Computed values

ordered Ge₀.₅Si₀.₅N (space group P3m1, No. 156) by r2SCAN (remark: doubtful: it includes the strain energy of another functional's geometry) -> formation energy -0.5 eV/atom
Sr₂NbSnO₆ (space group P4/mmm, No. 123) by LAK -> density of states within about 0.2 eV of the Fermi level 0.328 states/eV per atom
ordered Hf₀.₇₅Zr₀.₂₅O₂ (space group P2/m, No. 10) by MACE-MPA-0 (machine-learned potential) -> bulk modulus 205 GPa
CuNi₃Al₄ (space group P4/mmm, No. 123), same cell size and shape as PtNi₃Al₄ by optB88-vdW -> density of states within about 0.2 eV of the Fermi level 0.327 states/eV per atom
CdZn₅O₆ (space group Cm, No. 8) by PBE -> volume 13 Å³/atom
KSn₂Cl₅ (space group I4/mcm, No. 140), at a pressure of 2 GPa by r2SCAN -> computed smallest direct gap 3.255 eV
barium zirconium oxide (space group P6₃/mmc, No. 194) by r2SCAN -> volume 15 Å³/atom [measured: BaZrO3 (Pm-3m): volume = 14.73 Å³/atom (diffraction)]
Ti3MoCo8 (space group R3m) by PET-OMat-S (machine-learned potential) -> lowest optical phonon at the zone centre (negative if imaginary) -53.12 cm⁻¹
In4TeSe2S (space group P3m1) by GW (G₀W₀@PBE) -> computed band gap 0.8 eV
gallium monosulfide, two-dimensional (2D) nanosheet, uniaxial strain of +6% in the sheet plane, transverse to the shortest primitive vector, no Poisson relaxation by PET-OMAD-S (machine-learned potential) -> energy relative to the unstrained cell 23.18 meV/atom, uniaxial stress, positive in tension 4.264 N/m
In3GaP4 (space group Amm2), on the lattice of In3GaAs4 by PBEsol -> bulk modulus 37 GPa
ordered ZrS₁.₂₅Se₀.₇₅ (space group Cm, No. 8) by r2SCAN (remark: doubtful: it includes the strain energy of another functional's geometry) -> formation energy -1.7 eV/atom
Pb2SeTe (space group R-3m), +0.5% biaxial strain in the (0001) plane by r2SCAN (remark: without LO-TO splitting) -> highest zone-center phonon 123 cm-1
Cu₂HgBr₄ (space group I4̄2m, No. 121) by GFN1-xTB (tight binding) -> electron effective mass 0.39 m_e
PbCaZrHfO6 (space group F-43m) by PBEsol (remark: doubtful: it includes the strain energy of another functional's geometry) -> formation energy -3.0 eV/atom
NiAuSi₄ (space group P4/mmm, No. 123), at a pressure of 6 GPa by MACE-MPA-0 (machine-learned potential) -> volume 15 Å³/atom
In₂NAs (space group P4̄m2, No. 115) by SCAN -> density of states within about 0.2 eV of the Fermi level 0.093 states/eV per atom
Pb₅C₄Ge (space group R3m, No. 160) by PBEsol -> formation energy 1.3 eV/atom
cubic Ba₂BiTaO₆ (space group Fm3̄m, No. 225) by RPBE -> computed smallest direct gap 2.739 eV [measured: Ba2BiTaO6 (R-3): band gap = 3.2 eV (film, 40 nm, optical absorption)]
HfPtSSe₃, two-dimensional (2D) nanosheet by HSE06@PBE (remark: doubtful) -> ionization potential 5.8 eV
Li₂Mn₂CoO₈ (space group C2/m, No. 12), (001) biaxial strain, ε = -2% by PBEsol (remark: doubtful) -> longest distance from O to its first shell of neighbours 1.966 Å, strain normal to the (001) plane 2.036 %
PbZnS₂ (space group Cm, No. 8) by PBEsol -> shortest distance from Zn to its first shell of neighbours 2.236 Å, longest distance from Zn to its first shell of neighbours 2.266 Å
Nb₂TaN₃ (space group P6̄m2, No. 187) by HSE06 -> computed band gap 0.0 eV
PbNbO₃ (space group Pm3̄m, No. 221) by PBEsol -> volume 13 Å³/atom